Computed values

Calculations on a Cd<sub>3</sub>BeSe<sub>4</sub>(110) slab (I-42m, #121) with r²SCAN+rVV10 yield a surface energy per unit area of 0.52 J m-2. Calculations on Rh4Zn3Sb (I4/mmm) with r2SCAN meta-GGA yield a density of 10.73 g/cm3, a formation energy with respect to competing phases of -2 meV atom⁻¹, an E<sub>coh</sub> of 4.10 eV per atom and a DOS(E<sub>F</sub>) of 0.18 per eV per atom. Calculations on interstitial H in ErPdSn (P-62m) with r2SCAN meta-GGA (remark: 4f moments left out) yield a binding energy E<sub>b</sub> of one inserted H atom of 0.61 eV, a volume change on inserting one H atom of 1.9 Å3 and a change in total magnetic moment of the cell on adding one H atom of 0.00 μ_B. Calculations on HfTi7N8 (Fm-3m) with r²SCAN+rVV10 yield a density of 6.68 g/cm3, a formation energy with respect to competing phases of 19 meV atom⁻¹, an E<sub>coh</sub> of 6.97 eV per atom and a DOS(E<sub>F</sub>) of 0.43 per eV per atom. Calculations on a W<sub>2</sub>MnB<sub>2</sub>(310) slab (P4/mbm, #127) with r2SCAN meta-GGA yield a work function φ of 4.49 eV. Calculations on Ba<sub>4</sub>GaTaO<sub>8</sub> (Cmmm, #65) with r2SCAN meta-GGA yield a formation energy from the elements of -2.98 eV per atom. With r2SCAN meta-GGA, we obtain for the (11-21) surface of TmMgAu (P-62m) (remark: on the TmAu side of (11−21), with the saddle 0.08 eV below the gas) a dissociative adsorption barrier of gas-phase H<sub>2</sub> (r2SCAN) of 0 eV. Calculations on a Ca<sub>3</sub>CuAg(101) slab (Pmc2<sub>1</sub>, #26) with r²SCAN+rVV10 yield a surface energy per unit area of 0.80 J m-2. With r2SCAN meta-GGA, we obtain for the (011) surface of Sc7Ni2Te2 (Imm2) a surface energy per unit area of 0.84 J m-2. Calculations on Mg<sub>3</sub>InN (Pm-3m, #221) with r²SCAN+rVV10 yield an elongation of the Wulff polyhedron of 1, a Wulff shape flatness of 1, a surface area fraction of the dominant form on the equilibrium crystal shape of 70 %, a Wulff-averaged surface energy of 0.977 J m-2, a ΔE<sub>f</sub> (5 nm particle) of -0.317 eV per atom and a Wulff shape sphericity Ψ of 0.90. Calculations on infinite-layer CaCuO<sub>2</sub> (temperature: 300) with Boltzmann equation in PET-OMat, on a structure that the potential relaxed and DFT didn't yield an avg. phonon linewidth/frequency (300 K, BTE, ML potential) of 4.72 %, an off-diagonal share of the lattice thermal conductivity at 300 K in an MLIP-based BTE calculation of 5.15 %, a τ<sub>4ph</sub>⁻¹/τ<sub>tot</sub>⁻¹ for heat-carrying phonons at T = 300 K (machine-learned potential, Boltzmann equation) of 17.7 % and a MLIP-BTE mean free path Λ<sub>50</sub> at 50% thermal conductivity accumulation at 300 K of 8.2 nm. With the study of doping limits (r²SCAN, against HSE06's band edges), we obtain for M-YTaO<sub>4</sub> an n-type Fermi-level pinning position below the conduction band edge of 0.44 eV and a p-type doping limit above the VBM of 1.16 eV. With DFT (PBEsol), we obtain for YNiGe2 (Cmcm) a formation energy from the elements of -0.78 eV per atom. With HSE06 hybrid DFT, we obtain for Ag<sub>3</sub>(CO<sub>3</sub>)<sub>2</sub> (P-1, #2) a mean atomic volume of 15.1 Å³/atom. With r²SCAN+rVV10, we obtain for USnTe4 (P2/m) a maximum local moment m<sub>max</sub> of 1.96 μ_B, a net magnetization of 0.00 T, a magnitude of the spin polarization at the Fermi level of 0.00 % and an energy advantage of parallel spin alignment over the best alternative arrangement of -95 meV per magnetic atom. In experiments on CaMoO4 (I41/a), the band gap is 3.79 eV (tetragonal scheelite, powder, UV-vis diffuse reflectance). With HSE06 hybrid DFT, we obtain for scheelite-type CaMoO4 (I41/a) a calculated energy band gap of 4.88 eV. In experiments on AlPO4 (P3221), the volume is 12.88 Å³/atom (298 K, diffraction). With DFT-LDA, we obtain for AlPO<sub>4</sub> (P2<sub>1</sub>, #4) a mean atomic volume of 15.0 Å³/atom. Calculations on Pb<sub>4</sub>GeTe<sub>5</sub> (R-3m, #166) with the study of doping limits (r²SCAN+rVV10, against HSE06's band edges) yield an n-type Fermi-level pinning position below the conduction band edge of 0.61 eV and a p-type doping limit above the VBM of -0.05 eV. Calculations on Cs<sub>2</sub>PtAs<sub>2</sub> (Cmcm, #63) with HSE06 hybrid DFT yield a calculated direct band gap of 1.78 eV and a calculated energy gap including spin-orbit interaction of 1.52 eV. Calculations on Ca<sub>3</sub>Al<sub>2</sub>As<sub>4</sub> (C2/c, #15) (carriers: holes) with HSE06 hybrid DFT yield a m<sub>h</sub>* in the lightest direction (HSE06) of 0.16 m_0, a HSE06 hole effective mass along the heaviest direction of 0.72 m_0, a hole density-of-states effective mass (HSE06) of 0.37 m_0, an assured m*<sub>DOS</sub>,h (HSE06) of 0.37 m_0, a p-type Fermi surface complexity factor calculated with the HSE06 hybrid functional of 1.2 and an assured valence-band Fermi surface complexity factor N<sub>v</sub>*K* from HSE06 of 1.2. With r2SCAN meta-GGA, we obtain for Zr2AlB6 (P6/mmm) a density of 5.21 g/cm3, a formation energy with respect to competing phases of 62 meV atom⁻¹, an E<sub>coh</sub> of 6.46 eV per atom and a DOS(E<sub>F</sub>) of 0.15 per eV per atom. Measurements on HgTe (F-43m) find a volume of 33.70 Å³/atom (diffraction). Calculations on rock-salt HgTe (Fm-3m, #225) with r²SCAN+rVV10 yield a mean atomic volume of 27.6 Å³/atom. Calculations on Ag3TeS (P-3) with r²SCAN+rVV10 yield a calculated energy band gap of 0.00 eV. When MgWO4 (P2/c) is measured, the density is 6.89 g/cm³. Calculations on MgWO4 (Cmmm) with r2SCAN meta-GGA yield a density of 6.81 g/cm3, a formation energy with respect to competing phases of 149 meV atom⁻¹ and an E<sub>coh</sub> of 6.01 eV per atom. Calculations on schneiderhöhnite (Fe<sub>4</sub>As<sub>5</sub>O<sub>13</sub>) with r²SCAN+U (remark: the magnetic order is undecided) yield a net magnetization of 0.18 Bohr magnetons per atom. With r²SCAN (on a learned potential's structures, which DFT didn't relax again where its forces were small, with any size correction from that potential's own relaxations), we obtain for K2NiF4-type Ba<sub>2</sub>SnO<sub>4</sub> an activation energy for oxygen migration by the vacancy mechanism along the most favourable path of 0.52 eV. Calculations on Hf<sub>2</sub>Zr<sub>8</sub>MnBi<sub>5</sub> (I422, #97) with r2SCAN meta-GGA yield a shear elastic modulus of 50 GPa and a Young's modulus (Y) of 130 GPa. With r²SCAN+rVV10, we obtain for IrSn3S (C2/c) a calculated energy band gap of 0.24 eV. Calculations on an Al<sub>16</sub>Ti<sub>7</sub>TcO<sub>40</sub>(100) slab (Fmm2, #42) with r2SCAN meta-GGA yield a surface energy per unit area of 1.33 J m-2. Experimentally, BaTiO3 (P4mm) has a band gap of 3.3 eV (tetragonal). Calculations on tetragonal BaTiO<sub>3</sub> (P4mm, #99) with r2SCAN meta-GGA yield a calculated energy band gap of 2.23 eV. With optB86b-vdW, we obtain for YTiSi (P4/nmm, #129) a formation energy from the elements of -0.69 eV per atom. Calculations on the (01-12) surface of Li2Cu3Ga (R-3m) with r2SCAN meta-GGA yield a surface energy per unit area of 1.05 J m-2.